HSE06 run on double perovskite Ba2YSbO6 (Fm-3m) finished: theoretical direct gap Eg^dir = 5.73 eV
HSE06+D3 run on AlAsS4 (#14) finished: theoretical direct gap Eg^dir = 2.81 eV, theoretical SOC-corrected band gap = 2.78 eV, D_calc = 2.77 g cm⁻³, ΔE vs. competing phases = 100 meV per atom
HSE06 run on MgB2C2 (#64) finished: theoretical direct gap Eg^dir = 2.00 eV
r2SCAN+U run on BeNiP2O7 (#5) finished: theoretical direct gap Eg^dir = 3.51 eV
HSE06 run on In2SbSe2 (#166) finished: theoretical direct gap Eg^dir = 0.57 eV, theoretical SOC-corrected band gap = 0.45 eV
r2SCAN+rVV10 run on CsIn2Te4 (#2) finished: theoretical direct gap Eg^dir = 1.20 eV
HSE06 run on C2SF6 (P21/m) finished: theoretical direct gap Eg^dir = 6.54 eV
HSE06 run on SiO2 (#23) finished: theoretical direct gap Eg^dir = 7.54 eV [observed: SiO2 (P42/mnm): optical gap = 8.75 eV (single crystal, 290 K, optical absorption threshold)]
HSE06 run on Zn2Al2Se5 (#4) finished: theoretical direct gap Eg^dir = 2.94 eV
HSE06 run on Sr11Sb4Te5 (#9) finished: theoretical direct gap Eg^dir = 2.09 eV, theoretical SOC-corrected band gap = 1.89 eV
HSE06 run on LiGaZrSn2Ta2O13 (C2221) finished: theoretical direct gap Eg^dir = 3.93 eV, theoretical SOC-corrected band gap = 3.93 eV, D_calc = 7.09 g cm⁻³, ΔE vs. competing phases = 46 meV per atom
HSE06 run on HfSnO4 (#65) finished: theoretical direct gap Eg^dir = 4.15 eV, theoretical SOC-corrected band gap = 4.16 eV, D_calc = 8.11 g cm⁻³, ΔE vs. competing phases = 23 meV per atom